[PET-MAD-S 1.6+D3(BJ) (machine-learned potential)] C22H12S4 (P-1), at a pressure of 2 GPa: volume = 9.7 Å³ per atom [experimental value: C22H12S4 (P-1) at ambient pressure: volume = 10.92 Å³/atom (93 K, diffraction)]
[PBEsol] KO (potassium peroxide) (Cmce), under uniaxial strain of -1.5% in the [100] direction: volume = 18.5 Å³ per atom [experimental value: unstrained KO (Cmce): volume = 19.10 Å³/atom (diffraction)]
[MACE-MPA-0 (machine-learned potential)] BiNa2RbCs3As (P3m1): volume = 45.3 Å³ per atom
[r2SCAN+D3(BJ)] Bi5SbS4Te5 (P3m1): volume = 30.4 Å³ per atom